DFT results

When antiperovskite Fe3GaN (space group Pm-3m) is calculated with PBE (remark: doubtful), the density of states within about 0.2 eV of the Fermi level is 0.682 states/eV per atom.

We ran PBE on RuNiSnSi (space group Pmn2_1) (+1.6% (100) biaxial strain) and found that its density of states within about 0.2 eV of the Fermi level is 0.460 states/eV per atom and its mean in-plane stress, positive in tension is 1.952 GPa.

When V3As2Se3 (space group P-62m) is calculated with PBE, the density of states within about 0.2 eV of the Fermi level is 0.671 states/eV per atom, the spin polarisation near the Fermi level is 43.57 % and the largest spin moment on one atom is 1.174 μB.

When ScAlBi2 (space group R-3m) is calculated with rSCAN, the density of states within about 0.2 eV of the Fermi level is 0.486 states/eV per atom and the mean Fermi velocity is 5.184 10⁵ m/s.

When TiMo (space group Pm-3m) is calculated with PBEsol, the density of states within about 0.2 eV of the Fermi level is 1.671 states/eV per atom and the mean Fermi velocity is 4.308 10⁵ m/s.

When CrCdTe2 (space group R3m) (on the lattice of CrMnTe2) is calculated with PBEsol, the density of states within about 0.2 eV of the Fermi level is 0.481 states/eV per atom, the mean Fermi velocity is 3.568 10⁵ m/s, the spin polarisation near the Fermi level is 100 % and the largest spin moment on one atom is 3.529 μB.

We ran r2SCAN on Ba2TiTaO6 (space group P4/mmm) and found that its density of states within about 0.2 eV of the Fermi level is 0.229 states/eV per atom.

When WC-type tungsten mononitride is calculated with PBEsol, the density of states within about 0.2 eV of the Fermi level is 0.503 states/eV per atom, the mean Fermi velocity is 7.188 10⁵ m/s and the energy relative to the P63mc structure is 110.4 meV/atom.

We ran TPSS on Pt2GaSb (space group Pmn21) and found that its density of states within about 0.2 eV of the Fermi level is 0.253 states/eV per atom.

When Ti4CrN5 (space group R-3m) (at 6 GPa) is calculated with WC, the density of states within about 0.2 eV of the Fermi level is 0.428 states/eV per atom, the spin polarisation near the Fermi level is -2.05 % and the largest spin moment on one atom is 2.035 μB.

We ran PBE on rock-salt chromium mononitride (space group Fm-3m) (under uniaxial strain of -1% in the [111] direction) (remark: not the ground state; doubtful: the average over energy may be far from the value at the Fermi level itself, and can even change the other way) and found that its density of states within about 0.2 eV of the Fermi level is 1.145 states/eV per atom.

When MoRu (space group P-6m2) (-3.6% (0001) biaxial strain) is calculated with r2SCAN, the density of states within about 0.2 eV of the Fermi level is 0.727 states/eV per atom, the mean Fermi velocity is 6.287 10⁵ m/s, the energy relative to the unstrained cell is 82.63 meV/atom and the mean in-plane stress, positive in tension is -26.77 GPa.

We ran LDA on L11 CuNi (remark: doubtful) and found that its density of states within about 0.2 eV of the Fermi level is 0.789 states/eV per atom.

We ran LDA on Ru5Co (space group P-6m2) (same cell size and shape as Ru5Ir) and found that its density of states within about 0.2 eV of the Fermi level is 0.978 states/eV per atom, its spin polarisation near the Fermi level is -1.80 % and its largest spin moment on one atom is 1.155 μB.

When Hf3MoC2N2 (space group P4mm) is calculated with PW91, the density of states within about 0.2 eV of the Fermi level is 0.412 states/eV per atom.

We ran WC on Pb2ZrRuO6 (space group C2/m) and found that its density of states within about 0.2 eV of the Fermi level is 0.297 states/eV per atom, its spin polarisation near the Fermi level is -93.34 % and its largest spin moment on one atom is 1.325 μB.

When In4ISe2S (space group Cm) (at 1 GPa) is calculated with SCAN, the density of states within about 0.2 eV of the Fermi level is 0.455 states/eV per atom.

When Ga3AlN3As (space group P3m1) is calculated with LDA, the density of states within about 0.2 eV of the Fermi level is 0.107 states/eV per atom.

We ran r²SCAN+rVV10 on bcc iron (space group Im-3m) and found that its density of states within about 0.2 eV of the Fermi level is 0.741 states/eV per atom, its mean Fermi velocity is 4.433 10⁵ m/s, its spin polarisation near the Fermi level is -67.25 %, its largest spin moment on one atom is 2.689 μB, its Drude plasma energy (mean over directions) is 6.926 eV and its resistivity times mean free path, ρλ (mean over directions) is 6.605 10⁻¹⁶ Ω m². In the lab, it shows an ordered moment of 2.2 μB (for Fe, polarized neutron diffraction) and a plasma energy of 4.09 eV (by Drude fit to optical constants).

We ran PBEsol on ZrNb3Al2C2 (space group P3m1) (at 6 GPa) and found that its density of states within about 0.2 eV of the Fermi level is 0.377 states/eV per atom.

We ran PBE on Ti4VCN4 (space group R3m) (-0.75% (0001) biaxial strain) and found that its density of states within about 0.2 eV of the Fermi level is 0.475 states/eV per atom, its energy relative to the unstrained cell is 1.995 meV/atom and its mean in-plane stress, positive in tension is -4.278 GPa.

When WPtSe4 (space group P2/m) is calculated with r2SCAN, the density of states within about 0.2 eV of the Fermi level is 0.481 states/eV per atom.

When ZnSiN2 (zinc silicon nitride) (space group P-6m2) is calculated with r²SCAN+rVV10, the density of states within about 0.2 eV of the Fermi level is 0.255 states/eV per atom and the mean Fermi velocity is 5.150 10⁵ m/s.

When Cu (copper) (space group Fm-3m) is calculated with PBEsol, the density of states within about 0.2 eV of the Fermi level is 0.298 states/eV per atom, the mean Fermi velocity is 10.94 10⁵ m/s, the shear modulus (Hill average) is 58.32 GPa, the Young's modulus (Hill average) is 156.5 GPa, the elastic constant C11 is 204.3 GPa and the elastic constant C12 is 144.9 GPa. In the lab, it shows a shear modulus of 48.3 GPa (293 K, 99.9% purity), a Young's modulus of 117 GPa (bulk material), a C11 of 168.4 GPa (cubic, single crystal, 298 K) and a C12 of 121.4 GPa (fcc).

We ran r2SCAN on Bi2TiAlO6 (space group P4/mmm) (at 3 GPa) and found that its density of states within about 0.2 eV of the Fermi level is 0.287 states/eV per atom.

We ran PBE on NbMoIrAg (space group Pmm2) (same cell size and shape as WMoIrAg) and found that its density of states within about 0.2 eV of the Fermi level is 0.733 states/eV per atom and its mean Fermi velocity is 3.856 10⁵ m/s.

When Pt2Ni2GeSi3 (space group Pm) is calculated with PBE, the density of states within about 0.2 eV of the Fermi level is 0.276 states/eV per atom.

We ran LDA on V3Pb (space group P6_3/mmc) and found that its density of states within about 0.2 eV of the Fermi level is 1.410 states/eV per atom.

When L12 scandium trialuminide is calculated with LDA, the density of states within about 0.2 eV of the Fermi level is 0.301 states/eV per atom.

When ordered NbAs0.25P0.75 (space group C2) is calculated with LDA (remark: doubtful), the density of states within about 0.2 eV of the Fermi level is 0.114 states/eV per atom.

When SnCdS2 (space group P4/mmm) (+3% uniaxial deformation along [100], cell otherwise fixed) is calculated with MS2, the density of states within about 0.2 eV of the Fermi level is 0.167 states/eV per atom and the mean Fermi velocity is 6.580 10⁵ m/s.

When TaWTiN3 (space group Cm) (under uniaxial strain of +1% in the [010] direction) is calculated with PBE (remark: doubtful), the density of states within about 0.2 eV of the Fermi level is 0.097 states/eV per atom.